First-principles data

## TaRuO4 in P21/c, +1.2% uniaxial strain along [001]
GGA-PBEsol results
unit-cell parameter a: 4.912 Å
b-axis lattice constant: 4.910 Å
unit-cell edge length c: 5.024 Å
ρ: 9.486 g/cm3
⟨dNN⟩: 2.012 Å
shortest Ta–neighbor distance in the first coordination shell: 2.012 Å

## GeC3O8 in C2
MACE-MPA-0 (machine-learned potential) results
average volume per atom: 9.4 A^3/atom

## NaYZr2O6 (sodium yttrium zirconium oxide) in Fm-3m
GGA-PBE results
remark: doubtful
hole conductivity effective mass (directional harmonic mean): 1.375 mₑ

## TaNb3P4 (tantalum niobium phosphide) in C2, +0.75% [100] uniaxial strain
GGA-PBEsol results
average volume per atom: 15.6 A^3/atom

## NaLiTaNbO6 in R3
GGA-PBEsol results
remark: doubtful
electron effective mass: 2.22 mₑ

## Mn2SbPb in P-6m2, biaxially strained by +2% in the (0001) plane, cell otherwise fixed
MS2 results
mean density of states in a window of roughly ±0.2 eV centred on EF: 0.424 states/eV per atom
average Fermi velocity: 6.107 10⁵ m/s
spin polarisation near the Fermi level: 6.35 %
largest atomic spin magnetic moment: 3.616 μB

## TaNb2N3 (tantalum niobium nitride) in Pmn21, biaxially strained by +0.8% in the (001) plane
r²SCAN results
average volume per atom: 11.0 A^3/atom

## Ga2AlB3N6 in R3, at 6 GPa
LDA results
electron effective mass: 0.32 mₑ

## Hf2Si2Ge3C in Fmm2
GGA-PBE results
formation energy: 0.18 eV/atom

## Nb3CoPd2Ge3 in Amm2
SevenNet-0 (machine-learned potential) results
formation energy: -0.47 eV/atom

## ZrSiN2O in Cc, with the lattice vectors of GeSiN2O
r²SCAN results
electron effective mass: 1.69 mₑ

## Ga2Al2SbAs3 in Cm, biaxially strained by +2.25% in the (010) plane
HSE06@PBE results
theoretical band gap: 0.75 eV

## ω-Ta
rVV10 results
theoretical band gap: 0.00 eV
measured: Ta (Im-3m): band gap = 0 eV (a metal, no gap)

## RbPbI2Br in P4/mmm
PBE+D3 results
theoretical band gap: 1.14 eV

## YScO3 (yttrium scandium oxide) in P3m1
PET-OMat-S (machine-learned potential) results
average volume per atom: 12.6 A^3/atom

## hexagonal Y2O3 in P-3m1
PBEsol0 results
theoretical band gap: 6.47 eV
measured: Y2O3 (cubic, Ia-3): band gap = 5.6 eV

## intermetallic MnFePtNi in P3m1
revPBE results
remark: doubtful: it includes the strain energy of another functional's geometry
formation energy: 0.07 eV/atom

## ZnY6SiN8 in Pm
MACE-MPA-0+D3(BJ) (machine-learned potential) results
average volume per atom: 15.7 A^3/atom

## In3GaS4 in I-42m
LDA results
remark: doubtful: it includes the strain energy of another functional's geometry
formation energy: -0.55 eV/atom

## GeBi2Te4, sheet, +2% biaxial strain in its plane
r²SCAN results
EA: 4.43 eV

## perovskite-type RbNbO3 in Amm2, -2.4% [001] uniaxial strain
LDA results
theoretical band gap: 1.95 eV

## cubic Rb2SnBr6
LAK results
average volume per atom: 34.1 A^3/atom

## SnWO5 in I4mm, at 6 GPa
HSE06@PBE results
theoretical band gap: 3.92 eV

## stannite Ag2ZnSiS4
SevenNet-0 (machine-learned potential) results
formation energy: -0.47 eV/atom

## HfSnSe4 in P-3m1
r2SCAN+rVV10 results
stiffness matrix element C33: 30.22 GPa
stiffness matrix element C44: 8.82 GPa
isotropic Poisson ratio (VRH): 0.240

## B1 NaF
GGA-PBEsol results
theoretical band gap: 6.20 eV
measured: band gap = 11.6 eV (NaCl structure)

## KBiHf2O6 (potassium bismuth hafnium oxide) in Pmm2
GGA-PBE results
remark: doubtful
hole conductivity effective mass (directional harmonic mean): 1.659 mₑ

## Ga3P2As in Imm2, -1.2% [001] uniaxial strain
GGA-PBEsol results
theoretical band gap: 0.95 eV

## Sr2CaZr2O7 (strontium calcium zirconium oxide) in I4mm
MACE-MPA-0+D3(BJ) (machine-learned potential) results
remark: without LO-TO splitting
highest-frequency Γ mode without LO–TO splitting: 760 cm-1

## HfTi4C2N3 in Imm2
GGA-PBE results
mean density of states in a window of roughly ±0.2 eV centred on EF: 0.327 states/eV per atom

## Ga2AlAsSb2 in Imm2
GGA-PBEsol results
remark: doubtful: the gap is so narrow that the bands may be crossed or inverted
theoretical band gap: 0.02 eV

## Co5Ni3SiGe3 in P3m1, at 8 GPa
GGA-PBEsol results
relative volume variation: -3.348 %